## titanium dioxide-B, -3% [010] uniaxial strain
Buckingham (force field) results
energy relative to the unstrained cell: 10.52 meV/atom
uniaxial stress, positive in tension: -9.495 GPa

## Na (Im-3m)
DFT-PBEsol results
bulk modulus: 8 GPa
lab value: bulk modulus 6.6 GPa (bcc, single crystal, 300 K, adiabatic)

## InGaSSe, two-dimensional structure
DFT (LDA) results
electron affinity: 4.58 eV

## ordered Si0.5Ge0.5 (R-3m, No. 166), biaxial ε∥ = +1%, (10-10) plane
GFN1-xTB (tight binding) results
remark: without LO-TO splitting
highest zone-center phonon: 429 cm⁻¹
lab value: Si0.5Ge0.5 (diamond-type random alloy, Fd-3m): highest zone-centre phonon 490 cm⁻¹ (film, 300 K, Raman scattering)

## WSSe (P-3m1, No. 164), +0.75% [11-20] uniaxial strain
GW (G0W0@PBE) results
calculated smallest direct gap: 2.133 eV
lab value: WSSe (alloy, P63/mmc): optical gap 1.77 eV (1 layer, micro-photoluminescence peak)

## titanium trisulfide (P21/m, No. 11), biaxial ε∥ = +0.75%, (001) plane
GFN1-xTB (tight binding) results
calculated band gap: 0.59 eV
lab value: unstrained TiS3 (P21/m): optical gap 1.0 eV (rounded literature value)

## cassiterite (tin dioxide), biaxial ε∥ = +1.2%, (110) plane
DFT-PBE results
calculated smallest direct gap: 0.782 eV
lab value: unstrained SnO2 (P42/mnm): band gap 3.5 eV (approximate)

## Ge5SiN8 (F-43m), +2% biaxial strain in the (111) plane
DFT (LDA) results
calculated band gap: 1.40 eV

## Pt2Ni2GeSi3 (Pm, No. 6)
DFT-PBEsol results
lattice constant a: 5.321 Å
lattice constant b: 3.506 Å
lattice constant c: 5.892 Å
density: 10.04 g/cm³
mean distance to the nearest neighbour: 2.347 Å
β of the conventional cell: 90.26 °

## Ge5Si (P-3m1, No. 164)
DFT-PBEsol results
lowest optical phonon at the zone centre (negative if imaginary): 39.87 cm⁻¹

## MgHgZnS3 (P3m1), -0.8% biaxial strain in the (0001) plane
DFT-PBEsol results
volume: 22.1 Å³ per atom

## Hf2ZrCN2 (C2, No. 5), biaxial ε∥ = -2.4%, (001) plane
DFT-PBE results
density of states within about 0.4 eV of the Fermi level: 0.256 states/eV per atom
mean in-plane stress, positive in tension: -12.99 GPa

## LiCuPbN2 (P-4m2, No. 115)
DFT-PBE results
remark: without LO-TO splitting
highest zone-center phonon: 455 cm⁻¹

## Ti2CrSi6 (C222)
DFT-PBE results
volume: 13.4 Å³ per atom

## TaSi3C4 (P3m1, No. 156)
GFN1-xTB (tight binding) results
density of states within about 0.2 eV of the Fermi level: 0.457 states/eV per atom
shear modulus (Hill average): 78.83 GPa
Young's modulus (Hill average): 206.2 GPa
elastic constant C11: 310.0 GPa
elastic constant C12: 125.2 GPa
elastic constant C13: 92.64 GPa

## L12 Ni3Mn, biaxial ε∥ = -1%, (111) plane
DFT-PBEsol results
density of states within about 0.2 eV of the Fermi level: 1.132 states/eV per atom
spin polarisation near the Fermi level: 11.94 %
largest spin moment on one atom: 3.019 μB
energy relative to the unstrained cell: 3.335 meV/atom
mean in-plane stress, positive in tension: -4.792 GPa
lab value: unstrained Ni3Mn (Cu3Au type, ordered, Pm-3m): ordered moment 3.18 μB (for Mn, 298 K, neutron diffraction)

## W2MoSi6 (C222, No. 21)
PET-OMAD-S (machine-learned potential) results
volume: 13.3 Å³ per atom

## MnFeCo3Pd3 (R-3m, No. 166)
WC results
density of states within about 0.2 eV of the Fermi level: 0.989 states/eV per atom
spin polarisation near the Fermi level: -49.29 %
largest spin moment on one atom: 3.231 μB

## KSn2Br5 (I4/mcm, No. 140)
DFT-PBEsol results
volume: 30.8 Å³ per atom

## In2Ga3AlAs6 (P1), +2.4% biaxial strain in the (001) plane
DFT (r2SCAN) results
lattice constant a: 4.192 Å
lattice constant b: 6.689 Å
lattice constant c: 11.11 Å
density: 4.968 g/cm³
mean distance to the nearest neighbour: 2.505 Å
shortest distance from Ga to its first shell of neighbours: 2.460 Å

## Ba2CeMoO6 (P4/mmm, No. 123)
LAK results
remark: doubtful: it includes the strain energy of another functional's geometry
formation energy: -3.03 eV per atom

## CdZnTe2 (P3m1), -2.4% biaxial strain in the (0001) plane, other dimensions held
DFT-PBE results
mean distance to the nearest neighbour: 2.691 Å
shortest distance from Te to its first shell of neighbours: 2.650 Å
longest distance from Te to its first shell of neighbours: 2.817 Å

## cubic BaZrO3 (Pm-3m), +1% biaxial strain in the (111) plane
MACE-MPA-0 (machine-learned potential) results
energy relative to the unstrained cell: 2.585 meV/atom
mean in-plane stress, positive in tension: 2.656 GPa

## NbSi4C5 (P3m1, No. 156)
PET-OMAD-S (machine-learned potential) results
bulk modulus: 205 GPa

## MnFe2 (Fmmm, No. 69), biaxial ε∥ = -1.5%, (001) plane
DFT (r2SCAN) results
density of states within about 0.2 eV of the Fermi level: 0.809 states/eV per atom
mean Fermi velocity: 3.568 10⁵ m/s
spin polarisation near the Fermi level: 48.87 %
largest spin moment on one atom: 2.407 μB

## CuNiSeTe (Pmm2, No. 25)
MACE-MPA-0 (machine-learned potential) results
remark: doubtful: it includes the strain energy of another functional's geometry
formation energy: -0.14 eV per atom

## lutetium nickel borocarbide (I4/mmm, No. 139), (110) biaxial strain, ε∥ = +1%, ε⊥ = 0
DFT-PBE results
mean distance to the nearest neighbour: 1.859 Å
shortest distance from C to its first shell of neighbours: 1.499 Å
longest distance from C to its first shell of neighbours: 1.499 Å

## ordered SnS1.25Se0.75, two-dimensional structure, biaxially strained in plane by +1.2%
PBEsol+D3 results
remark: doubtful
ionization energy: 6.27 eV

## Nb2CoNiSi2 (R-3m, No. 166)
DFT (LDA) results
calculated band gap: 0.00 eV

## Sr2HfSnO6 (Fm-3m)
PBE0@PBE results
calculated smallest direct gap: 6.213 eV

## CdSiSe2 (P-6m2, No. 187), in the unit cell of CdSiS2
DFT-PBEsol results
density of states within about 0.2 eV of the Fermi level: 0.315 states/eV per atom

## BaSr2Sn3O6 (C2), -1.2% biaxial strain in the (001) plane
PET-OMat-S (machine-learned potential) results
volume: 18.5 Å³ per atom